Simulation summary

Within HISS, Rb2CoNi2S4 in Fmmm is found to have a calculated widest gap near the Fermi level of 2.823 eV, a calculated gap between filled and empty levels of 2.823 eV and a largest spin moment on one atom of 1.055 μB.

A sheet of SnAsSe3 in R3m (1 layer) was studied in r2SCAN+D3(BJ), where its formation energy equals -0.2 eV per atom.

Al substituting for Cd (next to 4 Te) in Cd4ZnSeTe4 in I-4m2 (1 in 20) was studied in DFT-LDA (remark: doubtful: it includes the strain energy of another functional's geometry), where its substitution energy equals 0.5 eV.

Within SevenNet-l3i5 (machine-learned potential), BaNiSnGe2 in Fmm2, no. 42 is found to have a volume of 23 Å³ per atom.

Within EAM (force field), CoPdNi4 in P3m1, no. 156 (remark: without LO-TO splitting) is found to have a highest zone-center phonon frequency of 306 cm⁻¹.

Within r2SCAN+D3(BJ), Bi substituting for Te (site 1 of 3) in In4SSe2Te3 in Cm (1 in 9) is found to have a density of states within about 0.4 eV of the Fermi level of 0.240 states/eV per atom.

BeCdGe2As4 in I-4, no. 82 was studied in LMBJ, where its hole mass (harmonic mean over directions) equals 0.185 m_e.

IrRhAl4 in C2/m, no. 12 was studied in MACE-MPA-0 (machine-learned potential), where its lowest optical phonon at the zone centre (negative if imaginary) equals 65.95 cm⁻¹.

Within DFT (PBEsol), Ti4InGeN2(11-20) surface in P-6m2, no. 187 (6.0-Å-thick slab) is found to have a work function of 3.6 eV.

Within r2SCAN+rVV10, Sn substituting for Ga in RuCoGaGe in F-43m (1 in 8) is found to have a density of states within about 0.4 eV of the Fermi level of 0.529 states/eV per atom.

Within HSE06+D3(BJ), Sb3Se2 in R-3m is found to have a density of states within about 0.4 eV of the Fermi level of 0.426 states/eV per atom.

KTaO3(001) surface in C2/c, no. 15 (10.5-Å-thick slab) was studied in HSE06 hybrid DFT, where its ionization potential equals 7.1 eV.

Within DFT (PBEsol), a Zn substitutional on Ga (ZnGa) in MAX-phase Ti2GaN (1 out of 8) is found to have a lattice constant a of 2.979 Å, a lattice constant c of 13.19 Å, a mean distance from the doped site to its 12 nearest neighbours of 2.871 Å and a change in volume per atom of 0.095 %.

Within DFT (PBEsol), RuGa2 in Fddd is found to have a formation energy of -0.4 eV per atom. Experiment gives it a formation enthalpy of -0.425 eV per atom (give or take 0.017, by direct synthesis calorimetry).

Nb4V2Mo3 in P-3m1, no. 164 was studied in r2SCAN meta-GGA, where its volume equals 16 Å³ per atom.

A Cr substitutional on Mn (CrMn) in MnFe3N4 in I-42m, no. 121 (1 out of 4) was studied in DFT (PBEsol), where its density of states within about 0.4 eV of the Fermi level equals 0.794 states/eV per atom, its spin polarisation near the Fermi level equals -0.37 %, its net spin moment of the cell equals 1.254 μB and its largest spin moment on one atom equals 0.842 μB.